Simulation summary

trigonal Hf6N2O (P-31m), external pressure of 7.5 GPa; DFT-PBEsol; cell volume per atom: 14.4 A^3/atom
orthorhombic N4Nb2TiZr (Pmm2); DFT-r2SCAN; cell volume per atom: 10.7 A^3/atom
orthorhombic Cr2Ir (Cmcm); HISS; cell volume per atom: 12.2 A^3/atom
trigonal PbSiSn2 (P3m1), external pressure of 1.5 GPa; DFT-PBEsol; cell volume per atom: 31.1 A^3/atom
tetragonal SbSc2 (P4/nmm); BEEF-vdW; cell volume per atom: 23.4 A^3/atom [measured: volume 23.09 Å³/atom (293 K, diffraction)]
SrNaN (I4mm); PET-OMAD-S+D3(BJ) (machine-learned potential); cell volume per atom: 16.1 A^3/atom
tetragonal Al4As2PSb (P-42m), uniaxial strain ∥ [110]: +2.4%; DFT-r2SCAN; cell volume per atom: 24.1 A^3/atom
trigonal Nb2S3Se (P-3m1); GFN1-xTB (tight binding); cell volume per atom: 15.7 A^3/atom
hexagonal magnesium cyanamide (MgCN2) (P63/mmc); OFR2; cell volume per atom: 10.7 A^3/atom
orthorhombic Mg2O3Zn (Immm); DFT-PBEsol; cell volume per atom: 9.5 A^3/atom
orthorhombic Nb3Ta2 (Fmmm); DFT-PBEsol; cell volume per atom: 17.6 A^3/atom
tetragonal GeIn4S2Sn (I-4); PET-OMAD-S+D3(BJ) (machine-learned potential); cell volume per atom: 28.1 A^3/atom
rhombohedral Al2B5N6P (R3m); PET-OMat-S (machine-learned potential); cell volume per atom: 8.1 A^3/atom
monoclinic BiMg4N6P (Cm); PET-OMat-S+D3(BJ) (machine-learned potential); cell volume per atom: 12.6 A^3/atom
orthorhombic Cl2LiTl (Cmcm); DFT-PBEsol; cell volume per atom: 24.8 A^3/atom
monoclinic Ca4MgPd4Zn (C2/m); PET-OMat-S (machine-learned potential); cell volume per atom: 22.5 A^3/atom
MgZnHg4S5Se (Cm); DFT-PBEsol; cell volume per atom: 24.3 A^3/atom
hexagonal chromium dinitride (CrN2) (P-6m2); PET-OMat-S+D3(BJ) (machine-learned potential); cell volume per atom: 7.8 A^3/atom
Ta5Ru (C2/m), +1.5% uniaxial strain along [010]; DFT-PBEsol; cell volume per atom: 16.9 A^3/atom
rhombohedral platinum (Pt) (R-3m); PET-OMat-S (machine-learned potential); cell volume per atom: 15.7 A^3/atom [measured: Pt (Fm-3m): volume 15.09 Å³/atom (diffraction)]
tetragonal Al2GaInSb4 (P-42m); DFT-r2SCAN; cell volume per atom: 30.7 A^3/atom
tetragonal AuCuHgS4Sn (I-4); PET-OMAD-S (machine-learned potential); cell volume per atom: 22.2 A^3/atom
tetragonal AsClMg4Se2 (I4/mmm); r2SCAN+rVV10; cell volume per atom: 20.5 A^3/atom
tetragonal AsGaIn2Sb2 (P-4m2), external pressure of 4 GPa; DFT-r2SCAN; cell volume per atom: 28.8 A^3/atom